TlS (thallium monosulfide) in P6<sub>3</sub>/mmc by r2SCAN+rVV10 → volume per atom 27.7 Å^3/atom [expt.: TlS (I4/mcm): volume = 25.76 Å³/atom (diffraction)]
URh2GaGe in P4/nmm by DFT-r2SCAN → volume per atom 17.8 Å^3/atom
CaC2-type barium dioxide by DFT-PBE → volume per atom 17.0 Å^3/atom [expt.: volume = 16.33 Å³/atom (diffraction)]
Pd2OCl2 in I41/amd by DFT-PBE → volume per atom 20.9 Å^3/atom
Hg3Au2S4 in I222, no spin by r2SCAN+rVV10 → volume per atom 24.5 Å^3/atom
KFePdF<sub>6</sub> in Pmna by r2SCANh → volume per atom 14.9 Å^3/atom
KTl4CuS3 in Cm by r2SCAN+rVV10 → volume per atom 28.8 Å^3/atom
Ra<sub>3</sub>PbO<sub>5</sub> in I4/mcm by DFT-r2SCAN → volume per atom 20.4 Å^3/atom
NbRu<sub>3</sub>Sn<sub>2</sub> in P-3m1 by DFT-PBE → volume per atom 16.6 Å^3/atom
CeNi<sub>2</sub>B<sub>2</sub>N in I4/mmm by DFT-r2SCAN → volume per atom 10.8 Å^3/atom
Ti<sub>2</sub>Cr<sub>3</sub>Si in P6<sub>3</sub>/mmc by DFT-r2SCAN → volume per atom 13.2 Å^3/atom
AgO in P21/c by DFT-r2SCAN → volume per atom 13.6 Å^3/atom [expt.: volume = 13.33 Å³/atom (diffraction)]
Y4Th2HfO12 in P-1 by DFT-r2SCAN → volume per atom 14.3 Å^3/atom
NbSn<sub>2</sub> in Fddd by DFT-r2SCAN → volume per atom 22.5 Å^3/atom [expt.: volume = 22.19 Å³/atom (diffraction)]
PaBeGe in P6<sub>3</sub>/mmc by DFT-PBEsol → volume per atom 17.3 Å^3/atom
L21 ScAg<sub>2</sub>In by DFT-r2SCAN → volume per atom 19.1 Å^3/atom [expt.: volume = 18.97 Å³/atom (diffraction)]
YFeN<sub>2</sub> in I-42d by r2SCAN+rVV10 → volume per atom 13.0 Å^3/atom
Cd2SeS in P3m1 by DFT-HSE06 → volume per atom 27.2 Å^3/atom
Ta2Be2C3 in P63/mmc by DFT-r2SCAN → volume per atom 9.4 Å^3/atom
Ca2Cu3O4Cl2 in I4/mmm by DFT-r2SCAN → volume per atom 15.8 Å^3/atom
Sr<sub>3</sub>P<sub>2</sub> (tristrontium diphosphide) in P-3m1 by r2SCANh → volume per atom 31.6 Å^3/atom
Mn<sub>3</sub>CP in Cmcm by DFT-r2SCAN → volume per atom 11.0 Å^3/atom
Ga5As3Te3 in P1 by DFT-PBE → volume per atom 27.4 Å^3/atom
KOs<sub>2</sub>O<sub>6</sub> in P4/mmm by DFT-PBE → volume per atom 12.6 Å^3/atom [expt.: KOs2O6 (Fd-3m): volume = 14.25 Å³/atom (diffraction)]